OFR2 predicts that Na2SeS (P63mc) has an average volume per atom of 22.7 Å3/atom. TM predicts that La2PtAu (P4/mmm, tetragonal) has an average volume per atom of 24.8 Å3/atom. PBEsol predicts that LaHgSbO (P4/nmm, tetragonal) has an average volume per atom of 22.2 Å3/atom. PBEsol predicts that CsSrAs (P4/nmm, tetragonal) has an average volume per atom of 39.8 Å3/atom. PET-OMat-S (machine-learned potential) predicts that PbSn (R-3m, rhombohedral) (uniaxially strained by -2% along [1-100]) has an average volume per atom of 39.9 Å3/atom. BEEF-vdW predicts that TiRuCoGa (F-43m, cubic) (at 8 gigapascals) has an average volume per atom of 12.9 Å3/atom. In the lab, SiO2 (C2/c) shows a volume of 11.38 Å³/atom (diffraction). rigid-ion Morse (force field) gives coesite (SiO2) an average volume per atom of 11.6 Å3/atom. Experiment gives CuBr (F-43m) at ambient pressure a volume of 23.09 Å³/atom (diffraction). AM05 predicts that γ-CuBr (F-43m, cubic) (at 1 gigapascals) has an average volume per atom of 21.6 Å3/atom.